Q: What does DFT-r2SCAN give for L12 hafnium trialuminide?
A: The enthalpy of formation is -0.41 eV per atom.
Experiment gives HfAl3 (I4/mmm) a formation enthalpy of -148 kJ/mol, or -0.3835 eV/atom (powder, 300 K, high-temperature direct drop calorimetry).

Q: What does PET-MAD-S 1.6 (machine-learned potential) give for SnSi5 in I-4m2?
A: The enthalpy of formation is 0.09 eV per atom.

Task: estimate the DFT-r2SCAN result for AuInSb in P4/nmm.
Answer: enthalpy of formation -0.10 eV per atom

Q: What does PET-OMAD-S (machine-learned potential) give for ordered TiPtGe0.5Si0.5 in P-4m2?
A: The enthalpy of formation is -0.94 eV per atom.

Task: estimate the DFT-PBEsol result for ordered Mg2Si0.75Ge0.25 in Pm-3m.
Answer: enthalpy of formation -0.19 eV per atom

Task: estimate the DFT-PBEsol result for VTaCO in P-6m2.
Answer: enthalpy of formation -0.87 eV per atom

Task: estimate the DFT-r2SCAN result for Zr4CN3 in P4/mmm.
Answer: enthalpy of formation -1.75 eV per atom

Task: estimate the DFT (LDA) result for ordered Sc0.25Ga0.5Al0.25N in Cmmm.
Answer: enthalpy of formation -1.12 eV per atom

Task: estimate the WC result for PtCu in Pmmn (remark: doubtful: it includes the strain energy of another functional's geometry).
Answer: enthalpy of formation -0.09 eV per atom

Task: estimate the DFT-r2SCAN result for Ti3NbN4 in Pm-3m.
Answer: enthalpy of formation -1.74 eV per atom

Task: estimate the DFT (LDA) result for TiAgGa2 in P-6m2.
Answer: enthalpy of formation -0.26 eV per atom

Task: estimate the LAK result for ZrSiC2 in P3m1 (remark: doubtful: it includes the strain energy of another functional's geometry).
Answer: enthalpy of formation -0.08 eV per atom

Task: estimate the DFT-PBEsol result for TaNb2CN2 in P-6m2.
Answer: enthalpy of formation -0.99 eV per atom

Task: estimate the DFT-PBEsol result for PtCoO2 in R-3m.
Answer: enthalpy of formation -0.91 eV per atom

Task: estimate the DFT-r2SCAN result for NaAlSi in F-43m (remark: doubtful: it includes the strain energy of another functional's geometry).
Answer: enthalpy of formation 0.03 eV per atom

Task: estimate the DFT-r2SCAN result for NbRuCo2 in P4/mmm.
Answer: enthalpy of formation -0.04 eV per atom